{"compound": "trigonal RbAg2SbS4", "space_group": "P3221", "method": "HSE06, corrected for spin-orbit coupling", "calculated minimum direct energy gap [eV]": 1.95}
{"compound": "phenacite (Be2SiO4)", "method": "revPBE", "rigidity modulus μ of the isotropic aggregate [GPa]": 94.5, "Young's modulus (isotropic average) [GPa]": 239, "isotropic Poisson ratio ν": 0.262, "elastic stiffness c11 [GPa]": 297, "elastic stiffness c12 [GPa]": 120, "elastic stiffness c13 [GPa]": 79.0, "experiment": "shear modulus = 98.9 GPa (phenacite, single crystal, 298 K, isotropic average), C11 = 341.9 GPa, C12 = 148 GPa (phenacite, single crystal, 298 K), C13 = 136 GPa (phenacite, single crystal, 298 K)"}